formula & symmetry & case & method & remark & result & experiment \\
\hline
monoclinic CdHgZn2Te4 & #8 & - & Stillinger-Weber (force field) & - & atomic volume 31 A^3/atom & - \\
ScAgCuAl & F-43m & - & DFT (PBEsol) & - & elastic tensor component C44 58.29 GPa; ħω_p (directional average) 4.979 eV; product of resistivity and electron mean free path, averaged over directions 12.79 10⁻¹⁶ Ω m²; Poisson's ratio from the Hill-averaged bulk and shear moduli 0.349; isotropic aggregate VP 5.064 km/s; transverse wave speed cT in a polycrystalline solid 2.440 km/s & - \\
rhombohedral CdGa4Sb4Se & #160 & - & r2SCAN meta-GGA & - & harmonic average of the effective mass of holes over crystal directions 0.069 m_e & - \\
tetragonal HfTa3Nb4 & #123 & - & HISS & - & calculated bandgap 0.0 eV & - \\
NbC & P-62m & - & PET-OMAD-S (machine-learned potential) & - & maximum phonon frequency at Γ (simulation cell) 748.3 1/cm & - \\
tetragonal In2SnS & #122 & +1.5% biaxial strain in the (001) plane & r2SCAN meta-GGA & - & unit-cell parameter a 6.328 Å; c-axis lattice parameter 12.57 Å; crystal density 5.021 g/cm3; average nearest-neighbor distance ⟨dNN⟩ 2.705 Å; minimum first-shell coordination distance d_min of S 2.676 Å; longest S–neighbour distance in the first coordination sphere 2.676 Å & - \\
SrLaAl2Si2 & P-3m1 & - & PET-OMAD-S (machine-learned potential) & - & bulk elastic modulus 61 GPa & - \\
monoclinic Ba2La2O2S3 & #12 & - & r2SCAN meta-GGA & - & CBM effective mass 0.77 m_e & - \\
trigonal HfV2S4Se2 & #164 & - & rVV10 & - & elastic tensor component C13 15.76 GPa; elastic tensor component C33 43.77 GPa; elastic tensor component C44 12.86 GPa; largest on-site spin moment 1.117 μB; Poisson's ratio from the Hill-averaged bulk and shear moduli 0.254 & - \\
monoclinic Zn4SSe3 & #8 & -0.5% biaxial strain in the (001) plane & DFT (PBEsol) & - & atomic volume 21 A^3/atom & - \\
Ti6Zn2Al3In & I4mm & - & DFT (PBEsol) & - & isotropic aggregate VP 6.184 km/s; transverse wave speed cT in a polycrystalline solid 3.463 km/s; Debye temperature from elastic wave velocities 456.7 K & - \\
tetragonal CuAl2PS2 & #119 & - & WC & - & harmonic average of the effective mass of holes over crystal directions 0.577 m_e & - \\
orthorhombic Cs2P2S5O & #44 & - & HSE06 hybrid DFT & - & maximum phonon frequency at Γ (simulation cell) 790.7 1/cm; energy of mixing ΔE_mix (reference states: CsPS3 and CsPO3, both in space group Immm) -6.135 meV/atom & - \\
tetragonal CsKNa2Te2 & #99 & +2.4% biaxial strain in the (110) plane, other dimensions held & PET-OMat-S (machine-learned potential) & without LO-TO splitting & highest Γ-point phonon frequency 165 1/cm & - \\
rhombohedral CaIn2P2 & #166 & - & r2SCAN meta-GGA & - & lowest q = 0 optical phonon frequency ν_opt (minus sign if imaginary) 65.31 1/cm; lattice thermal conductivity (κxx + κyy + κzz)/3 at 300 K 7.257 W/m·K; κL perpendicular to c at 300 K 7.348 W/m·K; c-axis κ_lat at 300 K 7.074 W/m·K; isotropic average of the lattice thermal conductivity tensor at 300 K in the absence of isotopic disorder 7.283 W/m·K & - \\
LaAuS2 & Pmma & - & HSE06 hybrid DFT & - & lowest q = 0 optical phonon frequency ν_opt (minus sign if imaginary) 31.23 1/cm & - \\
trigonal Rh2In3 & #164 & at 8 GPa & r2SCAN meta-GGA & without LO-TO splitting & highest Γ-point phonon frequency 220 1/cm & - \\
rhombohedral CdScSe2 & #166 & - & PET-OMat-S (machine-learned potential) & - & elastic tensor component C44 20.92 GPa; Poisson's ratio from the Hill-averaged bulk and shear moduli 0.283; isotropic aggregate VP 3.859 km/s; transverse wave speed cT in a polycrystalline solid 2.121 km/s; Debye temperature from elastic wave velocities 245.7 K & - \\
rhombohedral Si3Ge5 & #160 & - & r2SCAN meta-GGA & - & atomic volume 22 A^3/atom & - \\
BaMgAlSn2 & I-4m2 & - & DFT (PBEsol) & - & average DOS within approximately ±0.2 eV of the Fermi level 0.398 states/eV per atom & - \\
Pd2Ni & I4/mmm & +3% uniaxial strain along [001] & r2SCAN meta-GGA & - & average DOS within approximately ±0.2 eV of the Fermi level 0.935 states/eV per atom; mean Fermi speed 3.936 10⁵ m/s; DOS spin polarization near EF -69.15 %; largest on-site spin moment 1.057 μB; ΔE vs. the undeformed cell 4.332 meV/atom; uniaxial stress (tension positive) 3.086 GPa & - \\
In4AlP5 & Imm2 & - & PET-MAD-S 1.6 (machine-learned potential) & - & enthalpy of formation -0.4 eV atom⁻¹ & - \\
orthorhombic HfO2 & #60 & - & r2SCAN meta-GGA & doubtful: two programs disagree under PBEsol & atomic volume 12 A^3/atom & HfO2 (P21/c): volume = 11.53 Å³/atom (diffraction) \\
2H-TaS2 & P63/mmc & -1.5% biaxial strain in the (0001) plane & r²SCAN+D3(BJ) & - & lowest q = 0 optical phonon frequency ν_opt (minus sign if imaginary) 26.10 1/cm & - \\